r2SCAN run on Sc12Co6Al [Im-3], (411) surface finished: work function Φ = 3.1 eV
r2SCAN run on Zr4AsTe5 [R-3m] finished: V/N = 28 A^3/atom
HSE06 run on BiTiNbO6 [P1] (remark: without LO-TO splitting) finished: highest optical phonon frequency at Γ = 871 cm⁻¹
r2SCAN run on Tc5Si3 (110) [I4/mcm] finished: surface energy = 2.3 J m-2
HSE06 run on MgGa2Te4 [I-4] finished: theoretical E_gap = 2.2 eV
r2SCAN+U run on P2-type NaCoO2 finished: mass per unit volume = 5.06 g/cc, E_hull (compound itself excluded from the hull) = 13 meV/atom
Boltzmann equation in r2SCAN run on Gd2HgS4 [Fd-3m] (remark: without scattering by spins) finished: highest-to-lowest directional ratio of lattice thermal conductivity κl at 300 K obtained by solving the BTE with r2SCAN force constants = 1.00, κ_lat along the lowest-conductivity axis (T = 300 K, BTE, r²SCAN) = 1.34 W/m-K, lattice thermal conductivity (κxx + κyy + κzz)/3 at 300 K in r2SCAN = 1.34 W/m-K
r2SCAN run on Pu2Cu17 [R-3m] (remark: the magnetic order is undecided) finished: largest atomic magnetic moment = 4.97 μ_B, μ_0M_s = 0.51 T, spin polarization ratio at the Fermi energy (absolute value) = 52 %
HSE06 run on Cr4SiS8 [F-43m] finished: theoretical direct band gap = 1.79 eV
vdW-DF-cx run on HfTe5 [Cmcm] finished: V/N = 32 A^3/atom; vs observed: volume = 32.95 Å³/atom (diffraction)
r2SCAN run on Ta2AlC MAX phase [P63/mmc] finished: pressure coefficient of the highest zone-center phonon frequency = 3.26 cm⁻¹ per GPa, Grüneisen parameter γ of the highest Γ-point mode = 1.02, Raman pressure coefficient ∂ω/∂p (highest-frequency Raman line) = 1.51 cm⁻¹ per GPa, min. mode Gruneisen parameter at Γ (wavenumbers over 50 cm⁻¹) = 1.00, bulk modulus from hydrostatic compression = 209 GPa, frequency of the highest optical mode at q = 0 neglecting LO–TO splitting = 667 cm⁻¹
r2SCAN run on Y2AgS [Cmcm] (remark: without scattering by electrons; metallic, and in good metals electrons carry most of the heat; the lattice part leaves out scattering by electrons, so may be too high) finished: electronic thermal conductivity from the Wiedemann–Franz law at 300 K = 18.00 W/m-K, a-axis lattice thermal conductivity at 300 K (r2SCAN, phonon BTE) = 5.26 W/m-K, lattice thermal cond. κ_latt ∥ b (T = 300 K, r2SCAN, Boltzmann eq.) = 1.80 W/m-K, r2SCAN BTE lattice thermal conductivity along c at 300 K = 6.84 W/m-K, average lattice thermal conductivity κL at 300 K without isotope scattering (Boltzmann transport equation, r2SCAN) = 4.65 W/m-K, r2SCAN Boltzmann-transport lattice thermal conductivity κl along the best-conducting direction at 300 K = 6.84 W/m-K